Simulation summary

Within MN15, Ca3STe2 [I4/mmm] is found to have a calculated band gap of 3.65 eV.
Ga3NP2 [Imm2] ((001) in-plane biaxial strain of +0.8%) was studied in HSE06 hybrid DFT, where its calculated band gap equals 1.22 eV.
Within HISS, ZrIr2In [Pmmm] is found to have a calculated band gap of 0.00 eV.
V2Cr2Mo [Amm2] was studied in r2SCAN+rVV10, where its calculated band gap equals 0.00 eV.
SrAg5 [P6/mmm] ((11-20) in-plane biaxial strain of -3%) was studied in SCAN+rVV10, where its calculated band gap equals 0.00 eV.
1T-TiTe2 [P-3m1] (on the lattice of TaTe2) was studied in vdW-DF2, where its calculated band gap equals 0.00 eV. Measurements on unstrained TiTe2 (P-3m1) find a band gap of 0 eV (metallic, no gap).
In4AlP3Sb2 [Imm2] (under an applied pressure of 8 GPa) was studied in B3PW91, where its calculated band gap equals 1.50 eV.
Na2MgH4 [I4/mmm] was studied in DFT-LDA, where its calculated band gap equals 3.10 eV.